Calculated properties

According to r2SCAN+U, Ba3CrO9Ti2 (space group C2/m, no. 12) has a B_0 of 174 GPa. According to r2SCAN+rVV10, rhombohedral perovskite CsGeI3 has a B_0 of 14 GPa. At the r2SCAN level, SrCu9Si4 (space group I4/mcm) shows a B_0 of 136 GPa. According to r2SCAN+rVV10, AgCuSn2Te4 (space group Fmm2, no. 42) has a B_0 of 28 GPa. According to r2SCAN, Mg2RuZn (space group Imm2, no. 44) has a B_0 of 89 GPa. According to r2SCAN, YZn (space group Pnma, no. 62) has a B_0 of 63 GPa. Experiment gives YZn (Pm-3m) a bulk modulus of 64.2 GPa (single crystal, from single-crystal elastic constants). According to r2SCAN+U, FO5V3 (space group Pm, no. 6) has a B_0 of 203 GPa. At the r2SCAN level, MgRhZr2 (space group P4mm, no. 99) shows a B_0 of 97 GPa.